Q: What does r²SCAN give for SnClF₃ (I4₁/a)?
A: The density is 3.04 g/cm³, the energy above competing phases is 43 meV/atom and the cohesive energy is 3.67 eV/atom.

Q: What does r²SCAN give for NaSrPaZrO₆ (Pc)?
A: The shear modulus is 67 GPa and the Young's modulus is 169 GPa.

Q: What does r²SCAN give for HfPtGe(101̄1) surface (P6₃mc) (remark: may be polar)?
A: The surface energy is 1.99 J/m².

Task: estimate the r²SCAN result for Pd₁₆SiBi₇ (I4/mmm) (remark: with spin-orbit coupling).
Answer: energy above competing phases 84 meV/atom

Q: What does LDA give for SrBeSi (P6₃/mmc) (compare: mixture)?
A: The volume in LDA is 20.29 Å³ per atom and the formation energy in LDA is -0.305 eV per atom.

Q: What does r²SCAN+rVV10 give for Sr₂HfSe₄ (Pbam)?
A: The bulk modulus is 51 GPa.

Task: estimate the r²SCAN result for AlTi₂O₅F (I4/m).
Answer: shear modulus 63 GPa and Young's modulus 163 GPa

Task: estimate the r²SCAN+rVV10 result for Tl8RuP7O16F16 (Amm2).
Answer: density 5.35 g/cm³, energy above competing phases 89 meV/atom and cohesive energy 4.46 eV/atom

Q: What does the study of doping limits (r²SCAN, against HSE06's band edges) give for Au₂InGaO₄ (P3̄m1)?
A: The p-type doping limit above the valence-band top is -2.19 eV and the n-type doping limit below the conduction-band bottom is 0.01 eV.

Task: estimate the r²SCAN result for CaSmNi₂Ga₂ (P4mm).
Answer: density 6.32 g/cm³, energy above competing phases 45 meV/atom and states at Fermi level 0.70 per eV per atom

Task: estimate the HSE06 result for Sr2Si5N8 (Cc).
Answer: calculated band gap 4.55 eV
Experimentally, Sr2Si5N8 (Pmn21) has an optical gap of 4.68 eV (at an unstated temperature, by diffuse reflection, on a powder).

Q: What does r²SCAN+rVV10 give for 4H-tin(IV) sulfide (P6₃mc)?
A: The barrier to sliding is 1.51 meV/Å² and the barrier to sliding, at the harder gap if there are two is 1.51 meV/Å².

Q: What does r²SCAN give for CuAlTe2 (Pmc21)?
A: The electronic permittivity by r2SCAN is 8.31.

Task: estimate the r²SCAN result for baryte (barium sulfate).
Answer: density 4.45 g/cm³ and cohesive energy 5.15 eV/atom
In the lab, it shows a density of 4.5 g/cm³ (rhombic) and a cohesive energy of 2929 kJ/mol (298.15 K, enthalpy of atomisation at 298 K).

Q: What does r²SCAN give for alpha-lithium aluminum oxide?
A: The energy of formation is -2.98 eV per atom.
Experimentally, LiAlO2 (P41212) has a formation enthalpy of -1190 kJ/mol, or -3.08 eV/atom (298 K, Kubaschewski's thermochemical tables).

Task: estimate the r²SCAN result for SmPt₃Ge(111) surface (P4mm).
Answer: surface energy 1.18 J/m²

Task: estimate the band alignment (HSE06, as a correction to r²SCAN+rVV10) result for Mg₄CdS₅(101) surface (C2/m) (against: water).
Answer: margin for making hydrogen at pH 7 by HSE06 1.34 eV, margin for making oxygen at pH 7 by HSE06 0.45 eV and limiting margin for splitting neutral water by HSE06 at the most stable face 0.45 eV

Q: What does HSE06 give for GdYBi16As6Te18 (P1)?
A: The calculated band gap is 0.60 eV.

Q: What does r²SCAN+rVV10 give for orthorhombic perovskite scandium aluminate?
A: The energy of formation is -3.64 eV per atom.

Q: What does r²SCAN give for the (041) surface of Pt5Si3 (Pbam)?
A: The surface energy is 1.12 J/m².

Q: What does r²SCAN give for W₂CoIr₃ (P2₁/m)?
A: The shear modulus is 166 GPa and the Young's modulus is 426 GPa.

Q: What does r²SCAN+rVV10 give for Nb₁₀S₁₈F₃ (P3m1)?
A: The shear modulus is 19 GPa and the Young's modulus is 47 GPa.

Q: What does r²SCAN give for Tl₄Nb₄O₁₃ (F4̄3m)?
A: The shear modulus is 75 GPa and the Young's modulus is 192 GPa.

Task: estimate the r²SCAN result for Ag₁₁AuV₁₂F₇₂ (P2/m).
Answer: energy of formation -2.53 eV per atom

Task: estimate the RPBE result for the (100) surface of Pd4S (I4/mmm).
Answer: adsorption energy of H by RPBE -0.45 eV

Q: What does PBEsol against the same mixture relaxed again give for Ta3WSe8 (Cm) (compare: mixture)?
A: The energy in PBEsol above the mixture of its competing phases is 2 meV per atom.

Q: What does r²SCAN give for TaW₃N₆(0001) surface (P6₃/mcm)?
A: The surface energy is 2.45 J/m².

Task: estimate the r²SCAN result for Ba₄Zn₅As₄O₃ (Pmna).
Answer: energy of formation -1.42 eV per atom

Q: What does r²SCAN give for L21 Fe₂TaAl(210) surface (treated as non-magnetic)?
A: The surface energy is 3.61 J/m².

Task: estimate the r²SCAN+rVV10 result for Sr₅Bi₂Te₂ (R3).
Answer: net moment 0.00 μB per atom

Task: estimate the an optimally tuned hybrid (PBE-based, with a spin-orbit correction) result for Ag2BiBrClF3 (P-1).
Answer: calculated excess of the least direct gap over the band gap, by the optimally tuned hybrid 0.00 eV

Q: What does r²SCAN give for Ta₃B₄As (P6̄m2)?
A: The volume is 11.0 Å³ per atom.